Calculations on Bi1 O6 Ti3 (P-1, No. 2) with r2SCAN yield a net magnetic moment of 0.0 μB per atom. With r2SCAN, we obtain for P1 Rh1 Zn1 (Pnma, No. 62) a density of 7.75 g/cm³, an energy above competing phases of 161 meV/atom, a cohesive energy of 3.87 eV/atom and a states at Fermi level of 0.62 per eV per atom. With PBEsol, we obtain for Zr2AlN (P63/mmc) (compare: mixture) a volume in PBEsol of 16.08 Å³ per atom and a formation energy in PBEsol of -1.204 eV per atom. With r2SCAN, we obtain for F1 Ga3 O4 (Pnnm, No. 58) a hole self-trapping energy of 1.05 eV and a depth of the self-trapped hole's level of 2.34 eV. With r²SCAN+U, we obtain for Al3 Co1 O6(10-14) surface (R3, No. 146) (treated as non-magnetic) (remark: may be polar) a surface energy of 2.5 J/m². With r²SCAN+rVV10, we obtain for O6 Pb1 Pt1 Sn1(210) surface (P42nm, No. 102) (remark: may be polar) a surface energy of 1.7 J/m². With r²SCANh, we obtain for Sr16Ca7AlW7SbO48 (P1) a volume of 14 Å³ per atom. Calculations on Ge1 Hf1 O3 (R-3, No. 148) with r2SCAN yield a net magnetic moment of 0.0 μB per atom. Calculations on Rh2In3Sb (Fmm2) with r2SCAN yield a formation energy of -0.4 eV per atom. With r²SCAN+U, we obtain for O6 Re1 V1 (P1, No. 1) (treated as non-magnetic) a density of 5.59 g/cm³. Experiment gives LaNbO4 (C2/c) an optical gap of 4.35 eV (from a fit that allows for excitons, at an unstated temperature, by diffuse reflectance, on a powder). With DD-r²SCANH with spin-orbit coupling, we obtain for fergusonite LaNbO4 a calculated band gap of 6.3 eV. Calculations on ordered Sr0.25Ca0.75HfO3 (R3c, No. 161) with r2SCAN yield a volume of 13 Å³ per atom. With PBEsol, we obtain for K1 N1 O2 Zr2 (P63mc, No. 186) a density of 5.62 g/cm³ and an energy above competing phases of 29 meV/atom. Calculations on Hf1 O3 Tl2 (P-3, No. 147) with r²SCAN+rVV10 yield a density of 9.49 g/cm³, an energy above competing phases of 31 meV/atom and a cohesive energy of 5.56 eV/atom. Calculations on Al1 Cr2 Li1 O8 V2 (C2221, No. 20) with r²SCAN+U yield a net magnetic moment of 0.1 μB per atom. Calculations on Nb3 O10 V1 (C2/m, No. 12) with r2SCAN yield a density of 3.79 g/cm³ and a cohesive energy of 6.46 eV/atom.